Relaxed structures from a DFT study of InAs (F-43m) with P on 1.56% of the As sites (2.8×10²⁰ cm⁻³); periodic array of neutral dopants, at the undoped r2SCAN+rVV10 lattice

They can include metastable forms, forms that only their symmetry keeps from distorting, and reference structures, such as a clean host or a free molecule. Many lattices were held, and may come from another functional.

A doped cell (63 As, 64 In and 1 P atoms), relaxed in r2SCAN on the undoped crystal's lattice:
128
Lattice="0 12.1647 12.1647 12.1647 0 12.1647 12.1647 12.1647 0" pbc="T T T"
In -0.001 -0.001 -0.001
In 3.042 3.042 -0.001
In 6.083 6.083 0
In 9.123 9.123 0
As 1.521 1.521 1.521
As 4.562 4.562 1.521
As 7.603 7.603 1.521
As 10.644 10.644 1.521
In 3.04 0.001 3.042
In 0.001 3.04 3.042
In 9.123 6.083 3.041
In 6.083 9.123 3.041
As 4.562 1.521 4.562
As 1.521 4.562 4.562
As 7.603 4.562 4.561
As 4.562 7.603 4.561
As 10.644 7.603 4.561
As 7.603 10.644 4.561
As 13.685 10.644 4.562
As 10.644 13.685 4.562
In 6.082 0.001 6.083
In 3.041 3.041 6.082
In 9.124 3.042 6.081
In 0.001 6.082 6.083
In 6.083 6.083 6.083
In 12.164 6.082 6.081
In 3.042 9.124 6.081
In 9.123 9.123 6.083
In 15.205 9.124 6.083
In 6.082 12.164 6.081
In 12.165 12.165 6.082
In 9.124 15.205 6.083
As 7.603 1.521 7.603
As 10.656 4.55 7.604
As 4.562 4.562 7.602
As 1.521 7.603 7.603
As 7.603 7.603 7.606
As 13.685 7.603 7.603
As 10.644 10.644 7.602
As 16.727 10.644 7.604
As 4.55 10.656 7.604
As 7.603 13.685 7.603
As 13.685 13.685 7.603
As 10.644 16.727 7.604
In 9.124 -0.001 9.125
In 6.082 3.04 9.123
In 3.04 6.082 9.123
In 9.131 6.075 9.122
In 15.207 6.082 9.125
In -0.001 9.124 9.125
In 6.075 9.131 9.122
In 12.165 9.124 9.123
In 9.124 12.165 9.123
In 15.206 12.165 9.123
In 6.082 15.207 9.125
In 12.165 15.206 9.123
As 10.656 1.522 10.632
As 13.684 4.55 10.632
As 7.603 4.561 10.644
As 4.561 7.603 10.644
As 10.645 7.603 10.644
As 16.727 7.603 10.644
As 7.603 10.645 10.644
As 13.686 10.644 10.644
As 19.767 10.644 10.644
As 1.522 10.656 10.632
As 4.55 13.684 10.632
As 10.644 13.686 10.644
As 16.727 13.685 10.644
As 7.603 16.727 10.644
As 13.685 16.727 10.644
As 10.644 19.767 10.644
In 9.131 3.04 12.157
In 6.083 6.083 12.165
In 12.166 6.075 12.157
In 3.04 9.131 12.157
In 9.123 9.123 12.165
In 15.205 9.123 12.166
In 6.075 12.166 12.157
In 12.165 12.165 12.164
In 18.248 12.166 12.166
In 9.123 15.205 12.166
In 15.205 15.205 12.164
In 12.166 18.248 12.166
As 10.645 4.561 13.685
As 7.603 7.603 13.685
As 13.682 7.603 13.685
As 4.561 10.645 13.685
As 10.645 10.645 13.685
As 16.727 10.644 13.685
As 7.603 13.682 13.685
As 13.685 13.685 13.685
As 19.768 13.688 13.685
As 10.644 16.727 13.685
As 16.726 16.726 13.685
As 13.688 19.768 13.685
In 9.123 6.083 15.205
In 15.205 6.083 15.205
In 6.083 9.123 15.205
In 12.166 9.131 15.213
In 9.131 12.166 15.213
In 15.207 12.164 15.207
In 21.287 12.166 15.205
In 6.083 15.205 15.205
In 12.164 15.207 15.207
In 18.239 15.205 15.213
In 15.205 18.239 15.213
In 12.166 21.287 15.205
As 10.645 7.603 16.727
As 7.603 10.645 16.727
As 13.684 10.656 16.739
As 10.656 13.684 16.739
As 16.714 13.686 16.739
As 13.686 16.714 16.739
As 19.768 16.726 16.727
As 16.726 19.768 16.727
In 9.131 9.131 18.248
In 18.239 18.239 18.248
In 12.201 12.201 18.283
In 15.17 15.17 18.283
As 10.656 10.656 19.766
P 13.685 13.685 19.768
As 16.714 16.714 19.766
As 19.768 19.768 19.765
In 15.17 12.201 21.252
In 12.201 15.17 21.252
In 21.287 18.248 21.287
In 18.248 21.287 21.287
